First-principles data

Crystal, Symmetry, Case, Theory, Volume per atom [Å³/atom], experimental value
cubic NZr, -, uniaxial [111] strain of -1.5%, r2SCAN meta-GGA, 12.0, unstrained NZr (Fm-3m): volume = 11.99 Å³/atom (diffraction)
CoCuRhTa, F-43m, -, HISS, 13.1, -
I5LiNaRb3, Imm2, -, PET-OMat-S (machine-learned potential), 41.9, -
I3Li6N, P-3m1, -, HSE06 hybrid DFT, 19.7, -
C5Si4Ti, I-4, (001)-plane biaxial strain: +3.6%, MS0, 11.3, -
AsGa3InNP2, Pmm2, (001)-plane biaxial strain: +1.5%, DFT-LDA, 19.3, -
F4Ta, I4/mmm, (001)-plane biaxial strain: -2%, DFT-LDA, 11.5, -
ZnGa2S4, P-42m, -, AM05, 20.5, -
SSeZr, P3m1, P = 4.5 GPa, DFT-LDA, 20.3, -
NiAg4, I4/m, -, EAM (force field), 16.1, -
CaWO4, P2/c, -0.8% biaxial strain in the (100) plane, vdW-DF-cx, 12.5, unstrained CaWO4 (I41/a): volume = 13.03 Å³/atom (diffraction)
GaPt2Sc3, P4/mmm, -, MACE-MPA-0 (machine-learned potential), 18.3, -
O4ScY, Cm, P = 3 GPa, DFT-LDA, 11.0, -
Zn3Ga, R-3m, -, DFT (PBEsol), 15.0, -
InGa2BP4, R3m, -, r2SCAN meta-GGA, 19.4, -
Rb3TaSe2Po2, Fmm2, -, r2SCAN meta-GGA, 42.0, -
AsKSn, P3m1, -, HSE06 hybrid DFT, 32.0, AsKSn (P63mc): volume = 31.21 Å³/atom (diffraction)
IrSc4, P-1, -, r2SCAN+rVV10, 21.4, -
AuInPd2, P4/mmm, -, N12, 16.6, -
Al2SSi, I-42d, -, DFT (PBEsol), 21.6, -
BGaNP, Pmc21, uniaxial [100] strain of -1.2%, DFT (PBEsol), 11.6, -
Br2ClSc, P1, -, r2SCAN+D3(BJ), 28.9, -
AlGa3PSb3, Amm2, -, DFT (PBEsol), 26.5, -
BaMg2Se3, Immm, -, DFT (PBEsol), 25.8, -